VGa (space group Cmcm), +1.5% biaxial strain in the (001) plane by r²SCAN => mean atomic volume 14.1 Å³/atom
TaPdIn (space group No. 63) by GGA-PBEsol => mean atomic volume 17.3 Å³/atom
CaLaAuZn (space group No. 216) by MACE-MPA-0 (machine-learned potential) => mean atomic volume 25.7 Å³/atom
Mg2Y (space group I4/mmm) by r²SCAN => mean atomic volume 25.9 Å³/atom; vs expt.: Mg2Y (P63/mmc): volume 25.65 Å³/atom (diffraction)
Mg$_3$CdO$_4$ (space group No. 166) by MACE-MPA-0 (machine-learned potential) => mean atomic volume 10.6 Å³/atom
InGa$_2$B$_2$As$_5$ (space group No. 160) by HSE12s => mean atomic volume 20.0 Å³/atom
YAl$_3$O$_6$ (space group No. 146), +1.5% uniaxial strain along [0001] by r²SCAN => mean atomic volume 9.7 Å³/atom
HgPbS$_2$ (space group No. 115) by PET-OMAD-S (machine-learned potential) => mean atomic volume 29.7 Å³/atom